Formula & Space group & Case & Method & Remark & Result & experiment \\
\hline
MgZn$_{2}$O$_{3}$ & Cm & - & DFT-PBE & - & unit cell dimension a 11.93 angstrom; b lattice parameter 3.294 angstrom; c 7.736 angstrom & - \\
Ge$_{3}$Sn$_{3}$N$_{8}$ & R$\bar{3}$m & - & PBE+D3(BJ) & doubtful: it includes the strain energy of another functional's geometry & ΔH$_{f}$ -0.03 eV atom⁻¹ & - \\
beta-Si3N4 & P63/m & C substituting for N (site 1 of 2), 1 in 16 & AM05 & doubtful & M$_{tot}$ per cell 0.500 μ_B; largest local magnetic moment (spin contribution) 0.174 μ_B & - \\
InGaAsSb & P3m1 & (11$\bar{2}$0)-oriented surface, 4.3 Å film & DFT-PBEsol & - & average nearest-neighbor distance 2.516 angstrom; extent of the slab's atomic coordinates along the surface normal 3.149 angstrom; minimum atomic pair distance r$_{min}$ 2.420 angstrom & - \\
TiVO$_{4}$ & I$\bar{4}$m2 & - & PW91 & - & theoretical band gap E$_{g}$ 0.00 eV & - \\
AlInP$_{2}$ & P$\bar{4}$m2 & - & GFN1-xTB (tight binding) & - & Voigt–Reuss–Hill shear modulus 28.47 GPa; Hill-averaged Young's modulus 75.17 GPa; energy relative to the composition-weighted average of InP and AlP in their F$\bar{4}$3m forms -193.2 meV per atom; Hill-averaged Poisson ratio 0.320; longitudinal acoustic velocity (polycrystalline average) 5.497 km s⁻¹; v$_{t}$ (polycrystal) 2.827 km s⁻¹ & - \\
silicon & C2/m & (110)-oriented surface, 10.2 Å film, hydrogen-capped & HSE06@PBE & - & theoretical band gap E$_{g}$ 2.04 eV & bulk Si (phase not stated): band gap = 1.12 eV (near room temperature) \\
Na$_{3}$Cl$_{2}$I & P$\bar{3}$m1 & substitutional Te on the I site, 1 in 4 & DFT-PBE & doubtful: the moment doesn't fit the electron count, so bands are partly filled on this k-mesh & M$_{tot}$ per cell 0.778 μ_B; largest local magnetic moment (spin contribution) 0.248 μ_B & - \\
HgMnO3 & Pm-3m & - & DFT-PBE & - & net magnetic moment μ 0.59 Bohr magnetons per atom & - \\
marcasite-type ruthenium diarsenide & - & - & DFT-PBE & - & theoretical band gap E$_{g}$ 0.46 eV & band gap = 0.69 eV (powder, temperature-dependent resistivity) \\
PtNiSi$_{2}$ & Pmc2$_{1}$ & (010)-oriented surface, 5.9 Å film & DFT-PBE & - & vacuum work function 4.74 eV & - \\
tetradymite-type Sb2SeTe2 & R-3m & sheet, 1 layer & PBE+D3(BJ) & - & cleaving energy 0.45 J m-2 & - \\